[DFT-r2SCAN] BeCs4Sb2 (space group R-3m, #166): density = 3.645 g/cm³, mean distance to the nearest neighbour = 3.180 Å, lattice constant a = 6.473 Å, lattice constant c = 29.53 Å, mean distance from the Sb site to its first shell of neighbours = 2.279 Å
[DFT-r2SCAN] Ba4NiPt (space group P2/m, #10): density = 4.966 g/cm³, mean distance to the nearest neighbour = 3.103 Å, mean distance from Pt to its 6 nearest neighbours = 3.120 Å, mean distance from Ni to its 6 nearest neighbours = 3.100 Å
[DFT-r2SCAN] InAl6Sb3As4 (space group C2/m): density = 5.286 g/cm³, mean distance to the nearest neighbour = 2.657 Å, lattice constant a = 12.92 Å, lattice constant b = 3.829 Å, lattice constant c = 11.97 Å, β of the conventional cell = 92.92 °
[DFT-r2SCAN] AuNi3Sr2Zn4 (space group Amm2, #38): density = 7.323 g/cm³, mean distance to the nearest neighbour = 2.579 Å, lattice constant a = 5.987 Å, lattice constant b = 5.976 Å, lattice constant c = 10.27 Å, mean distance from Au to its 5 nearest neighbours = 2.650 Å
[DFT-r2SCAN] CdN4Zr3 (space group I4/mmm, #139): density = 7.422 g/cm³, mean distance to the nearest neighbour = 2.283 Å, lattice constant a = 4.595 Å, lattice constant c = 9.371 Å, mean distance from the Cd site to its 6 nearest neighbours = 2.341 Å
[DFT-r2SCAN] Ba3GeO2S3 (space group Cmm2, #35): density = 4.284 g/cm³, mean distance to the nearest neighbour = 2.369 Å, lattice constant a = 8.362 Å, lattice constant b = 9.332 Å, lattice constant c = 6.088 Å, mean distance from O to its nearest neighbour = 1.766 Å
[DFT-r2SCAN] Ag2GeTe3 (space group Imm2): density = 5.917 g/cm³, mean distance to the nearest neighbour = 2.666 Å, lattice constant a = 4.462 Å, lattice constant b = 13.24 Å, lattice constant c = 6.378 Å, mean distance from the Ge site to its 4 nearest neighbours = 2.661 Å
[DFT-HSE06] K3RbGe2As4 (space group Cm): density = 3.365 g/cm³, mean distance to the nearest neighbour = 2.862 Å, lattice constant a = 15.28 Å, lattice constant b = 6.602 Å, lattice constant c = 7.152 Å, β of the conventional cell = 117.7 °
[DFT-r2SCAN] In8NP7 (space group P-4m2): density = 4.921 g/cm³, mean distance to the nearest neighbour = 2.438 Å, lattice constant a = 8.203 Å, lattice constant c = 5.764 Å, mean distance from the In site to its first shell of neighbours = 2.480 Å
[DFT-r2SCAN] Ga3InN4 (space group Pm, #6): density = 6.383 g/cm³, mean distance to the nearest neighbour = 1.963 Å, lattice constant a = 5.322 Å, lattice constant b = 3.263 Å, lattice constant c = 5.693 Å, β of the conventional cell = 90.12 °
[DFT-r2SCAN] BIr2LaZn2 (space group P4/mmm, #123): density = 11.20 g/cm³, mean distance to the nearest neighbour = 2.360 Å, lattice constant a = 4.146 Å, lattice constant c = 5.736 Å, mean distance from the Ir site to its 2 nearest neighbours = 2.073 Å
[DFT-PBEsol] Cd3HgSTe3 (space group Amm2, #38): density = 6.224 g/cm³, mean distance to the nearest neighbour = 2.670 Å, lattice constant a = 4.483 Å, lattice constant b = 8.983 Å, lattice constant c = 12.62 Å, mean distance from the Cd site to its first shell of neighbours = 2.692 Å
[DFT-r2SCAN] As2Ge3P3SbZn3 (space group Cm, #8): density = 4.835 g/cm³, mean distance to the nearest neighbour = 2.361 Å, lattice constant a = 6.879 Å, lattice constant b = 11.92 Å, lattice constant c = 6.911 Å, β of the conventional cell = 109.3 °
[DFT-r2SCAN] Cl5Cs2OTa (space group I4mm, #107): density = 3.881 g/cm³, mean distance to the nearest neighbour = 2.544 Å, lattice constant a = 7.105 Å, lattice constant c = 10.85 Å, mean distance from the Ta site to its first shell of neighbours = 1.739 Å
[DFT-r2SCAN] AlN2Y (space group C2/m, #12): density = 4.277 g/cm³, mean distance to the nearest neighbour = 1.944 Å, lattice constant a = 11.56 Å, lattice constant b = 3.454 Å, lattice constant c = 6.477 Å, β of the conventional cell = 120.3 °
[DFT-r2SCAN] CaCo2Si2 (space group I4/mmm, #139): density = 4.814 g/cm³, mean distance to the nearest neighbour = 2.406 Å, lattice constant a = 3.866 Å, lattice constant c = 9.882 Å, mean distance from the Co site to its 4 nearest neighbours = 2.248 Å; vs experiment: a = 3.92, c = 9.92 Å
[DFT-r2SCAN] CaMgTl2 (space group Fm-3m, #225): density = 7.566 g/cm³, mean distance to the nearest neighbour = 3.231 Å, lattice constant a = 7.461 Å, mean distance from the Tl site to its 8 nearest neighbours = 3.231 Å
[DFT-r2SCAN] SeSr2Te (space group R3m, #160): density = 4.593 g/cm³, mean distance to the nearest neighbour = 3.210 Å, lattice constant a = 4.506 Å, lattice constant c = 23.55 Å, shortest distance from Sr to another atom = 3.157 Å
[DFT-r2SCAN] FeMgO4 (space group Pnc2, #30): density = 4.046 g/cm³, mean distance to the nearest neighbour = 1.792 Å, lattice constant a = 4.803 Å, lattice constant b = 4.504 Å, lattice constant c = 5.470 Å, mean distance from the Fe site to its 6 nearest neighbours = 1.859 Å
[DFT-r2SCAN] Mg5Se2Te3 (space group R3m): density = 3.587 g/cm³, mean distance to the nearest neighbour = 2.673 Å, lattice constant a = 4.422 Å, lattice constant c = 54.31 Å, mean distance from the Mg site to its 4 nearest neighbours = 2.713 Å
[DFT-r2SCAN] CuPt6Sb (space group Fm-3m, #225): density = 18.16 g/cm³, mean distance to the nearest neighbour = 2.798 Å, lattice constant a = 7.915 Å, mean distance from the Cu site to its 12 nearest neighbours = 2.798 Å
[DFT-r2SCAN] LaPt2CuSi2 (space group P-3m1): density = 10.09 g/cm³, mean distance to the nearest neighbour = 2.603 Å, lattice constant a = 4.185 Å, lattice constant c = 7.037 Å, mean distance from the Cu site to its 12 nearest neighbours = 2.737 Å
[DFT-r2SCAN] At2H4Li5Na (space group C222, #21): density = 4.128 g/cm³, mean distance to the nearest neighbour = 2.260 Å, lattice constant a = 5.912 Å, lattice constant b = 11.06 Å, lattice constant c = 5.927 Å, mean distance from Na to its 2 nearest neighbours = 2.332 Å
[r²SCAN+rVV10] BiBr3 (space group C2/m, #12): density = 5.280 g/cm³, mean distance to the nearest neighbour = 2.873 Å, lattice constant a = 7.135 Å, lattice constant b = 12.35 Å, lattice constant c = 6.828 Å, β of the conventional cell = 110.2 °; vs experiment: BiBr3 (P21/c): density = 5720 kg/m³ (298 K)